Calculated properties

1T-HfS2 (P-3m1), -3% biaxial strain in the (0001) plane by HSE03 -> computed energy gap 1.10 eV; vs expt.: unstrained HfS2 (1T octahedral layered, P-3m1): band gap = 1.96 eV
monoclinic NiPt3Si4 (Pm, monoclinic), +2% equibiaxial strain in (001) by PBEsol -> lattice parameter along the a axis 5.571 angstrom, cell length b 3.597 angstrom, length of lattice vector c 5.763 angstrom, ρ 10.88 g/cm³, mean nearest-neighbour distance 2.375 angstrom, min. Ni–1NN distance 2.347 angstrom
monoclinic Al2CuNi (Cm, monoclinic) by WC -> electronic DOS in a window of about ±0.2 eV centered on the Fermi energy 0.238 states/eV per atom, mean magnitude of the group velocity on the Fermi surface 8.095 10⁵ m/s
monoclinic GeO12Si4Sn (C2, monoclinic), -0.8% equibiaxial strain in (001) by SevenNet-l3i5 (machine-learned potential) -> strain energy Es 0.379 meV atom⁻¹, ⟨σ∥⟩ (tension positive) -0.539 GPa
vanadium(IV) selenide, two-dimensional structure by PBEsol -> lattice parameter along the a axis 3.265 angstrom, mean nearest-neighbour distance 2.462 angstrom, vertical height h between the lowest and highest atoms 3.167 angstrom, min. V–1NN distance 2.462 angstrom, longest V–neighbour distance in the first coordination sphere 2.462 angstrom
monoclinic GeNi2SiTi2 (P21/m, monoclinic), +1% equibiaxial strain in (010), other strain components zero by r2SCAN (remark: doubtful: the average over energy may be far from the value at the Fermi level itself, and can even change the other way) -> electronic DOS in a window of about ±0.4 eV centered on the Fermi energy 0.499 states/eV per atom
W3MoSe8 (P-6m2) by PBEsol -> me* 0.55 m_0
rhombohedral Co9MoTa2 (R-3m, rhombohedral), ε = +1.6% along [0001], all other strain components zero by r2SCAN -> electronic DOS in a window of about ±0.4 eV centered on the Fermi energy 0.851 states/eV per atom
trigonal titania (P3221, trigonal), in the unit cell of GeO2 by PBE -> frequency of the lowest Γ-point optical mode (negative values denote imaginary frequencies) 112.3 cm^-1, relative permittivity εr (electronic contribution, averaged over directions) 4.319, orientationally averaged refractive index in the long-wavelength limit 2.078, double refraction (ne − no) 0.091; vs expt.: unstrained TiO2 (P42/mnm): electronic permittivity = 6.34 (average over crystal directions); unstrained TiO2 (phase not stated): refractive index = 2.584 (single crystal); unstrained TiO2 (rutile, P42/mnm): size of the birefringence = 0.29 (at 589 nm, uniaxial positive)
trigonal AgCl6Cu5 (P3m1, trigonal), +1.5% [11-20] uniaxial strain by LDA (remark: doubtful) -> length of lattice vector c 18.96 angstrom
orthorhombic ClF4NSn2 (Pmmm, orthorhombic) by PET-MAD-S 1.6 (machine-learned potential) -> average volume per atom 20.0 A^3/atom
KGaSe2 (I-42d), +1.6% biaxial strain in the (001) plane by RPBE -> strain energy Es 3.351 meV atom⁻¹, ⟨σ∥⟩ (tension positive) 0.656 GPa